Within PET-OMat-S (machine-learned potential), Ti3Ru (P4/mmm) is found to have a volume of 15.9 Å³ per atom.

Rb2Li2ZrS4 (C2) was studied in MACE-MPA-0 (machine-learned potential), where its volume equals 28.3 Å³ per atom.

Within DFT (PBEsol), Co2HfSi2 (I4/mmm) (+1% uniaxial strain along [110]) is found to have a volume of 13.0 Å³ per atom.

MgCdZnSe3 (P63mc) (at 3 GPa) was studied in DFT (PBEsol), where its volume equals 24.2 Å³ per atom.

Sc2CuS (Cmcm) was studied in DFT (r2SCAN), where its volume equals 17.8 Å³ per atom.

HfTiSi2O8 (I-4m2) was studied in DFT (PBEsol), where its volume equals 10.2 Å³ per atom.

TiPtTe4 (P2/m) was studied in r2SCAN+D3(BJ), where its volume equals 26.8 Å³ per atom.

magnesium fluorozirconate (MgZrF6) (P4/mmm) (+0.8% biaxial strain in the (001) plane) was studied in PBE0, where its volume equals 17.1 Å³ per atom.

Ag3Pd2Sn (C2) was studied in hybrid DFT (HSE06), where its volume equals 17.2 Å³ per atom.

Within rev-vdW-DF2, H2VO3 (C2/c) (spins alternating (001) planes) is found to have a volume of 8.3 Å³ per atom.

Within DFT (r2SCAN), Y2Cu2Al (Cmmm) is found to have a volume of 20.2 Å³ per atom.

Mg2CdZnSe4 (I-42m) was studied in revM06, where its volume equals 25.8 Å³ per atom.

Within DFT (PBEsol), Co2Sn (P6_3/mmc) is found to have a volume of 13.2 Å³ per atom. Experimentally, it has a volume of 12.62 Å³/atom (diffraction).

Within DFT (r2SCAN), In2B4PSb5 (P3m1) is found to have a volume of 22.2 Å³ per atom.

Within DFT (r2SCAN), ZrTiO4 (Pmmm) (+1.2% uniaxial strain along [010]) is found to have a volume of 11.8 Å³ per atom.

Within DFT (PBEsol), W4Ta3Mo9 (Pm-3m) (+1.6% biaxial strain in the (110) plane) is found to have a volume of 16.1 Å³ per atom.